{"formula": "YAl3Sb4 (yttrium aluminum antimonide)", "sg": "Pmm2", "xc": "DFT (PBEsol)", "remark": "doubtful: it relaxed to a cell whose proportions differ from the given one's by over 8%", "average volume per atom [Å³ per atom]": 29.4}
{"formula": "delafossite CuNdO2", "xc": "MACE-MPA-0 (machine-learned potential)", "average volume per atom [Å³ per atom]": 17.5, "experimental value": "volume = 16.99 Å³/atom (diffraction)"}
{"formula": "SnCs2Br3I3", "sg": "Fmm2", "case": "+1.5% (001) biaxial strain", "xc": "DFT (PBE)", "cell parameter a [Å]": 11.77, "lattice constant b [Å]": 11.90, "unit-cell edge length c [Å]": 11.60, "ρ [g/cm3]": 4.110, "average nearest-neighbour interatomic distance [Å]": 3.068, "minimum first-shell distance around I [Å]": 2.893}
{"formula": "CuAgBr2", "sg": "R3m", "case": "-1% uniaxial strain along [0001]", "xc": "DFT (PBEsol)", "strain averaged over the two transverse directions [%]": 0.462}